Simulation summary

Experiment gives BaAg2GeS4 (I-42m) a volume of 23.36 Å³/atom (diffraction). We ran r2SCANh on BaAg$_{2}$GeS$_{4}$ (I$\bar{4}$2m) and found that its volume is 23.7 Å³ per atom. When Ho21Ga40Sb2 (P-1) is calculated with HSE06, the volume is 20.9 Å³ per atom.